Q: What does HISS give for the $\mathrm{Ti_{V}}^{0}$ defect in a sheet of TiV$_{2}$Se$_{6}$ (27-atom simulation cell)?
A: The largest single-site spin moment (m$_{max}$) is 1.811 Bohr magnetons.

Task: estimate the WC result for Sb substituting for Ca in Ca2Al2O5 (space group Ima2) (1 in 8) (remark: doubtful: the result may have an error that comes from the set-up or the analysis).
Answer: largest single-site spin moment (m$_{max}$) 0.097 Bohr magnetons

Task: estimate the LDA result for CsReF$_{6}$ (space group R$\bar{3}$, rhombohedral).
Answer: largest single-site spin moment (m$_{max}$) 1.480 Bohr magnetons

Q: What does PBEsol give for a (001)-oriented MgFeF$_{4}$ surface (space group C2/c, monoclinic) (t$_{film}$ = 5.3 Å)?
A: The largest single-site spin moment (m$_{max}$) is 3.565 Bohr magnetons.

Task: estimate the HSE06 result for a (100)-oriented Co$_{2}$Pt$_{2}$Ni$_{3}$ surface (space group C2/m, monoclinic) (t$_{film}$ = 12.0 Å) (remark: doubtful: the cells may be in different spin or electronic states, so their differences needn't come from the stated change).
Answer: largest single-site spin moment (m$_{max}$) 2.379 Bohr magnetons

Task: estimate the PBEsol result for the (100) surface of BaCoAuP (space group P4/nmm) (5.7 Å film).
Answer: largest single-site spin moment (m$_{max}$) 0.000 Bohr magnetons

Task: estimate the HISS result for a (100)-oriented KNa$_{2}$CrO$_{4}$ surface (space group I$\bar{4}$2m, tetragonal) (t$_{film}$ = 5.7 Å).
Answer: largest single-site spin moment (m$_{max}$) 0.853 Bohr magnetons

Q: What does BLYP give for a (001)-oriented TaTi$_{2}$O$_{6}$ surface (space group P4$_{2}$/mnm, tetragonal) (t$_{film}$ = 17.9 Å)?
A: The largest single-site spin moment (m$_{max}$) is 0.007 Bohr magnetons.

Task: estimate the r²SCAN+D3(BJ) result for the $\mathrm{Hf_{Lu}}$ defect in β-lutetium disilicate (1 out of 6) (remark: doubtful: differences from other cells or methods may come from unequal k-meshes, smearings or other settings).
Answer: largest single-site spin moment (m$_{max}$) 0.338 Bohr magnetons

Task: estimate the LDA result for a (11$\bar{2}$0)-oriented RbCrVCl$_{6}$ surface (space group P312, trigonal) (t$_{film}$ = 9.3 Å).
Answer: largest single-site spin moment (m$_{max}$) 3.435 Bohr magnetons

As measured, Fe3S4 (Fd-3m) has an ordered moment of 3 μB (for Fe, 10 K, neutron powder diffraction).
Task: estimate the HSE12 result for triiron tetrasulfide (space group P6$_{3}$/m, hexagonal).
Answer: largest single-site spin moment (m$_{max}$) 3.909 Bohr magnetons

Task: estimate the r²SCAN result for Ti substituting for Mg in MgSiO3 post-perovskite (space group Cmcm) (1 in 10) (remark: doubtful: two programs disagree under PBEsol).
Answer: largest single-site spin moment (m$_{max}$) 1.411 Bohr magnetons

Task: estimate the r²SCAN+rVV10 result for MnCl4 (space group C2/c).
Answer: largest single-site spin moment (m$_{max}$) 2.826 Bohr magnetons

Task: estimate the r²SCAN result for Sr$_{8}$RuIrO$_{12}$ (space group R$\bar{3}$, rhombohedral).
Answer: largest single-site spin moment (m$_{max}$) 1.894 Bohr magnetons and mixing enthalpy with respect to R$\bar{3}$c Sr$_{4}$IrO$_{6}$ and R$\bar{3}$c Sr$_{4}$RuO$_{6}$ -4.893 meV atom⁻¹

Q: What does r²SCAN give for Cs$_{3}$MnI$_{5}$ (space group I4/mcm, tetragonal)?
A: The largest single-site spin moment (m$_{max}$) is 4.519 Bohr magnetons.

Task: estimate the HSEsol result for a (001)-oriented surface of potassium tetrachloridoferrate(III) (space group P2$_{1}$/c, monoclinic) (t$_{film}$ = 14.6 Å) (remark: doubtful: the run may have ended in a false, metastable or unconverged electronic or spin state).
Answer: largest single-site spin moment (m$_{max}$) 4.026 Bohr magnetons

Task: estimate the mBEEF result for Sc$_{2}$V$_{2}$O$_{7}$ (space group C2/m, monoclinic).
Answer: largest single-site spin moment (m$_{max}$) 1.090 Bohr magnetons

Task: estimate the r²SCAN+D3(BJ) result for a sheet of VS2 (space group Cmce) (1 layer).
Answer: largest single-site spin moment (m$_{max}$) 1.041 Bohr magnetons

Task: estimate the EV93 result for a (100)-oriented Cs$_{2}$CuMnCl$_{6}$ surface (space group I4/mmm, tetragonal) (t$_{film}$ = 14.4 Å).
Answer: largest single-site spin moment (m$_{max}$) 4.256 Bohr magnetons

Q: What does rVV10 give for NpOI (space group P4/nmm)?
A: The largest single-site spin moment (m$_{max}$) is 3.313 Bohr magnetons.

Q: What does r²SCAN+rVV10 give for Ca$_{4}$FeO$_{5}$ (space group I4/m, tetragonal)?
A: The largest single-site spin moment (m$_{max}$) is 3.616 Bohr magnetons.

Q: What does r²SCAN give for orthorhombic perovskite samarium scandium oxide?
A: The largest single-site spin moment (m$_{max}$) is 4.921 Bohr magnetons.

Q: What does r²SCAN give for In$_{2}$MnZr$_{2}$S$_{6}$ (space group C2/m, monoclinic) (remark: not the ground state)?
A: The largest single-site spin moment (m$_{max}$) is 4.436 Bohr magnetons.

Q: What does SCAN give for Mn$_{2}$CoAl (space group F$\bar{4}$3m, cubic)?
A: The largest single-site spin moment (m$_{max}$) is 3.585 Bohr magnetons.